Calculated properties

Task: estimate the optB86b-vdW result for In5P3As2 (C2) (remark: doubtful: it includes the strain energy of another functional's geometry).
Answer: ΔH_f -0.19 eV per atom

Task: estimate the r2SCAN meta-GGA result for tetragonal CaTiO3 perovskite.
Answer: ΔH_f -3.47 eV per atom
In experiments on CaTiO3 (Pnma), the formation enthalpy is -1661 kJ/mol (298 K, Kubaschewski's thermochemical tables).

Task: estimate the MACE-MPA-0 (machine-learned potential) result for Sc3Ni8In (P3m1).
Answer: ΔH_f -0.45 eV per atom

Q: What does GGA-PBEsol give for InGa4AlP4Sb2 (Cm)?
A: The ΔH_f is -0.21 eV per atom.